r²SCAN gives ordered Sn0.25Ge0.625Si0.125 (space group Pm, No. 6) a lattice constant a of 6.837 Å, a lattice constant b of 4.133 Å, a lattice constant c of 7.164 Å and a β of the conventional cell of 90.04 °.
HSE06 gives a La_U center in UCoAs2 (space group P4/nmm, No. 129) (substitution level 1/8) (remark: doubtful: it includes the strain energy of another functional's geometry) a substitution energy of -0.26 eV.
CAM-B3LYP predicts that a Se_I center (site 1 of 2) in ordered Rb0.5K0.5PbI3 (space group R3, No. 146) (substitution level 1/18) has a calculated gap between filled and empty levels of 3.646 eV and a largest spin moment on one atom of 0.743 μB.
PET-OMat-S+D3(BJ) (machine-learned potential) gives ordered MoS1.5Te0.5 (space group P2/m, No. 10) a shear modulus (Hill average) of 31.96 GPa, a Young's modulus (Hill average) of 80.61 GPa and a Poisson's ratio (Hill average) of 0.261.
SOGGA gives V3Mo (space group Immm, No. 71) a density of states within about 0.2 eV of the Fermi level of 1.289 states/eV per atom and a mean Fermi velocity of 3.346 10⁵ m/s.
r²SCAN gives the NiAgCu4 (10-10) surface (space group P-3m1, No. 164) (film thickness 4.5 Å) a mean distance to the nearest neighbour of 2.442 Å, a distance between the film's outermost nuclei of 4.113 Å and a shortest distance between two atoms of 2.330 Å.
rVV10 gives an isolated sheet of SbS2 (space group C2/m, No. 12) (4 monolayers) an electron affinity of 3.97 eV.
PET-MAD-S 1.6 (machine-learned potential) gives LiBaInCl6 (space group P312, No. 149) a shear modulus (Hill average) of 11.26 GPa, a Young's modulus (Hill average) of 29.76 GPa, an elastic constant C11 of 45.09 GPa, an elastic constant C12 of 21.45 GPa, an elastic constant C13 of 20.83 GPa and an elastic constant C33 of 35.57 GPa.
r2SCAN+rVV10 predicts that the RbFeO6I (11-20) surface (space group P312, No. 149) (film thickness 7.5 Å) has a largest spin moment on one atom of 4.005 μB.
vdW-DF-cx predicts that Ca3Pt4Ga2 (space group C2/m, No. 12) (remark: doubtful: it includes the strain energy of another functional's geometry) has a formation energy of -0.85 eV per atom.
PBEsol gives PbRuO3 (space group P63mc) a formation energy of -1.04 eV per atom.
r²SCAN gives TiNi2Sn (space group Fm-3m) a lattice constant a of 6.067 Å. As measured, TiNi2Sn (Fm-3m) has a = 6.095 Å (full-Heusler cubic, powder).
r²SCAN predicts that a W_In center in antiperovskite Sc3InN (space group Pm-3m, No. 221) (substitution level 1/8) has a substitution energy of 3.00 eV.
r²SCAN predicts that AgCuAu2Sn2 (space group Immm, No. 71) has a volume of 19.2 Å³ per atom.
r²SCAN predicts that Y4SnBi2 (space group I-42d, No. 122) has a density of states within about 0.4 eV of the Fermi level of 0.864 states/eV per atom.
HISS gives La8AgCu2 (space group C2/m, No. 12) a calculated band gap of 0.00 eV.